Simulation summary

HSE06@PBE run on TaSbO₅ (space group Pm), biaxially strained by +1.6% in the (100) plane, cell otherwise fixed finished: theoretical lowest direct band-gap energy E_dir = 3.427 eV
PBE0@PBE run on MgNaAs (space group P4/nmm), biaxial ε∥ = +1.2%, (001) plane finished: theoretical lowest direct band-gap energy E_dir = 2.240 eV
PBE0 run on AlBiSc₂O₆ (space group P6̄m2) finished: theoretical lowest direct band-gap energy E_dir = 3.908 eV
HSE06@PBE run on InTe, atomically thin sheet finished: theoretical lowest direct band-gap energy E_dir = 2.343 eV
DFT-PBEsol run on HfS2, sheet finished: theoretical lowest direct band-gap energy E_dir = 1.989 eV
DFT-PBEsol run on SnKSb (space group P6₃mc) finished: theoretical lowest direct band-gap energy E_dir = 0.376 eV
PBEsol+D3(BJ) run on Bi₂OSe₂ (space group P4/nmm) finished: theoretical lowest direct band-gap energy E_dir = 0.697 eV
DFT-HSE06 run on In₃BN₄ (space group Pm) finished: theoretical lowest direct band-gap energy E_dir = 1.164 eV
DFT-PBE run on rock-salt MgS (space group Fm-3m), at 5 GPa finished: theoretical lowest direct band-gap energy E_dir = 4.098 eV
mBJ run on SiO2 (space group R32) finished: theoretical lowest direct band-gap energy E_dir = 8.967 eV; vs measured: SiO2 (P42/mnm): optical gap 8.75 eV (single crystal, 290 K, optical absorption threshold)
PBEsol+SOC run on TiSiC₂ (space group P3m1) finished: theoretical lowest direct band-gap energy E_dir = 1.289 eV
revPBE run on zinc-blende AlAs (space group F-43m), +1.5% biaxial strain in the (001) plane finished: theoretical lowest direct band-gap energy E_dir = 1.859 eV; vs measured: unstrained AlAs (zinc blende, F-43m): smallest direct gap 2.9 eV (photoresponse of surface barrier contact)
LDA+U run on AlGaCu₂O₄ (space group P3̄m1), biaxial ε∥ = +1.2%, (101̄0) plane finished: theoretical lowest direct band-gap energy E_dir = 2.659 eV
HSEsol run on In6WO12 (space group R-3) finished: theoretical lowest direct band-gap energy E_dir = 3.616 eV
mBJ run on Zn₅Se₄Te (space group I4̄m2) finished: theoretical lowest direct band-gap energy E_dir = 2.402 eV
PBE0@PBE run on α-PtO₂ (space group P3̄m1), biaxial ε∥ = +2.4%, (0001) plane finished: theoretical lowest direct band-gap energy E_dir = 3.971 eV
PBE0@PBE run on ilmenite SnCdO₃ finished: theoretical lowest direct band-gap energy E_dir = 3.236 eV; vs measured: band gap 3.07 eV (ilmenite)
HSEsol run on Sc3AlN4 (space group P4/mmm), +1.2% uniaxial strain along [110] finished: theoretical lowest direct band-gap energy E_dir = 1.017 eV
HSE06@PBE run on hexagonal GaS, biaxial ε∥ = -1.5%, (0001) plane finished: theoretical lowest direct band-gap energy E_dir = 2.951 eV; vs measured: unstrained GaS (P63/mmc): smallest direct gap 3.05 eV
HSE06@PBE run on NbLuP₂I₂ (space group Pm), biaxial ε∥ = +4.5%, (100) plane finished: theoretical lowest direct band-gap energy E_dir = 1.855 eV
GW (G0W0@PBE) run on cubic BaSnO3 (space group Pm-3m), on the lattice of PbSnO3 finished: theoretical lowest direct band-gap energy E_dir = 2.554 eV; vs measured: unstrained BaSnO3 (cubic perovskite, Pm-3m): smallest direct gap 3.1 eV (single crystal, optical transmission)
HSEsol run on zinc-blende GaN (space group F-43m) finished: theoretical lowest direct band-gap energy E_dir = 2.700 eV; vs measured: band gap 3.3 eV (zincblende, 0 K, direct)
DFT-PBE run on Sc2GeSiO7 (space group Cm), at 4 GPa finished: theoretical lowest direct band-gap energy E_dir = 4.646 eV
DFT-PBEsol run on Ba2InTaO6 (space group P4/mmm) finished: theoretical lowest direct band-gap energy E_dir = 1.995 eV